First-principles data

Ra2CuO3 (space group Immm) by r2SCAN+U -> average volume per atom 18.5 A^3/atom
SrSb2Te10 (space group C222_1) by r²SCAN -> average volume per atom 37.6 A^3/atom
CuMg2AlTe4 (space group I-4) by r2SCAN+rVV10 -> average volume per atom 30.1 A^3/atom
Ge2O3F2 (space group C2/c) by r²SCAN -> average volume per atom 9.9 A^3/atom
NaCu3HfTiO6 (space group P6_322) by r²SCAN -> average volume per atom 12.6 A^3/atom
Ge3SiTe6 (space group R-3) by r2SCAN+rVV10 -> average volume per atom 33.6 A^3/atom
Na2LiAgAu2Se3 (space group C2/m) by r2SCANh -> average volume per atom 25.2 A^3/atom
SrZnSbF (space group R-3m) by r²SCAN -> average volume per atom 23.3 A^3/atom
schafarzikite-type ZnSb2O4 by r²SCAN -> average volume per atom 15.6 A^3/atom [measured: volume = 15.28 Å³/atom (diffraction)]
BiSbTe4 (space group P3m1) by r²SCAN -> average volume per atom 35.1 A^3/atom
Be5Si2N6 (space group C222) by HSE06 -> average volume per atom 7.5 A^3/atom
Ti3Pd5 (space group P4/mmm) by r²SCAN -> average volume per atom 15.4 A^3/atom
CaRhIr (space group Imma) by r²SCAN -> average volume per atom 17.7 A^3/atom
YCo2B2 (space group Fddd) by r²SCAN -> average volume per atom 11.9 A^3/atom [measured: YCo2B2 (I4/mmm): volume = 11.84 Å³/atom (diffraction)]
Sc3MgB8 (space group P6/mmm) by r²SCAN -> average volume per atom 9.9 A^3/atom
K2TaAsO6 (space group Fm-3m) by r²SCAN -> average volume per atom 11.4 A^3/atom